DFT results

Q: What does DFT-LDA give for PdCo2Si6 (space group P-3m1)?
A: The lattice parameter a is 3.764 Å, the unit-cell parameter c is 9.760 Å, the mass per unit volume is 5.447 g/cc, the average nearest-neighbor distance ⟨d_NN⟩ is 2.278 Å, the d_min(Pd–first shell) is 2.433 Å and the maximum first-shell bond length around palladium is 2.596 Å.

Q: What does PBE+D3(BJ) give for w-BN (under uniaxial strain of -3% in the [11-20] direction, other dimensions fixed)?
A: The direction-averaged optical dielectric constant is 4.588.
In experiments on unstrained BN (zincblende, F-43m), the electronic permittivity is 4.46 (300 K).

Task: estimate the DFT (r2SCAN) result for monoclinic lead tungsten oxide (PbWO5) (space group #6) (constrained to the HfWO5 lattice).
Answer: electron band mass 0.50 m₀

Task: estimate the DFT (PBE) result for orthorhombic S (space group #51).
Answer: V/N 21 A^3/atom
Measurements on S (Fddd) find a volume of 25.52 Å³/atom (diffraction).

Q: What does DFT (r2SCAN) give for an ultrathin sheet of hafnium zirconium tantalum sulfide (HfZrTaS6)?
A: The work function is 5.3 eV.

Q: What does PBE+U give for trigonal potassium indium chromium oxide (K2In2Cr2O7) (space group #164)?
A: The magnetic moment per atom is 0.0 μB/atom.

Task: estimate the DFT (PBE) result for wurtzite AlN (space group P63mc) (+2% biaxial strain in the (0001) plane).
Answer: lowest zone-center optical phonon frequency (negative if imaginary) 242.3 cm⁻¹ and direction-averaged optical dielectric constant 4.623
When unstrained AlN (P63mc) is measured, the electronic permittivity is 4.6.

Q: What does DFT (PBE) give for hexagonal cadmium zinc oxide (CdZnO2) (space group #187) (remark: doubtful)?
A: The mean density of states in a window of roughly ±0.2 eV centred on E_F is 0.019 states/eV per atom.

Task: estimate the DFT (r2SCAN) result for orthorhombic HfZrO3Te (space group #25).
Answer: V/N 18 A^3/atom

Q: What does DFT-LDA give for trigonal CdZnAsCl (space group #156)?
A: The theoretical VBM–CBM gap is 0.0 eV.

Task: estimate the BLYP result for hexagonal Co-Ru compound CoRu (space group #194).
Answer: lowest zone-center optical phonon frequency (negative if imaginary) 110.4 cm⁻¹

Q: What does DFT (r2SCAN) give for a sheet of WReS4 (+1% uniaxial strain in its plane, at right angles to a shortest lattice vector)?
A: The theoretical VBM–CBM gap is 0.0 eV.

Task: estimate the DFT (PBEsol) result for monoclinic scandium oxide (Sc2O3) (space group #12) (-2.4% [001] uniaxial strain).
Answer: V/N 12 A^3/atom
As measured, unstrained Sc2O3 (Ia-3) has a volume of 11.89 Å³/atom (296 K, diffraction).

Q: What does rev-vdW-DF2 give for monoclinic CdZnGe2O4 (space group #8)?
A: The enthalpy of formation is -1.3 eV atom⁻¹.

Task: estimate the PET-OMAD-S (machine-learned potential) result for orthorhombic tungsten molybdenum oxide (WMoO6) (space group #38) (under +2.4% shear between [100] and [010]).
Answer: E_strained − E_unstrained 1.517 meV/atom and shear component of the stress tensor 1.427 GPa

Q: What does SevenNet-0 (machine-learned potential) give for trigonal yttrium ytterbium aluminum oxide (YYbAl2O6) (space group #164) (remark: without LO-TO splitting)?
A: The highest Γ-point phonon frequency is 764 cm⁻¹.

Task: estimate the PBE+D3 result for orthorhombic gallium aluminum arsenide (Ga4AlAs5) (space group #44) (-1.5% [100] uniaxial strain).
Answer: electron band mass 0.04 m₀

Q: What does RPBE give for Ruddlesden-Popper Sr3Mo2O7 (space group #139)?
A: The theoretical VBM–CBM gap is 0.0 eV.

Task: estimate the DFT (PBE) result for CdHgZn2Se4 (space group P3m1) (on the lattice of CdHgZn2S4).
Answer: theoretical direct band gap 0.520 eV

Task: estimate the DFT (PBEsol) result for In2AlP2As (space group Imm2).
Answer: lattice parameter a 4.112 Å, cell length b 12.28 Å, unit-cell parameter c 5.811 Å, mass per unit volume 4.454 g/cc and average nearest-neighbor distance ⟨d_NN⟩ 2.441 Å

Task: estimate the hybrid DFT (HSE06) result for cubic aluminum phosphide (AlP) (space group #205).
Answer: theoretical VBM–CBM gap 1.8 eV
Experiment gives AlP (F-43m) a band gap of 2.45 eV (300 K).

Q: What does HSE06@PBE give for monoclinic gallium aluminum arsenide (GaAlAs2) (space group #8) (under uniaxial strain of +1.6% in the [100] direction, other dimensions fixed)?
A: The theoretical direct band gap is 1.720 eV.

Task: estimate the DFT (PBE) result for an ultrathin sheet of bismuth selenide (Bi2Se3).
Answer: theoretical VBM–CBM gap 0.9 eV

Task: estimate the MACE-MPA-0 (machine-learned potential) result for YAl2N3 (space group Immm).
Answer: enthalpy of formation -1.2 eV atom⁻¹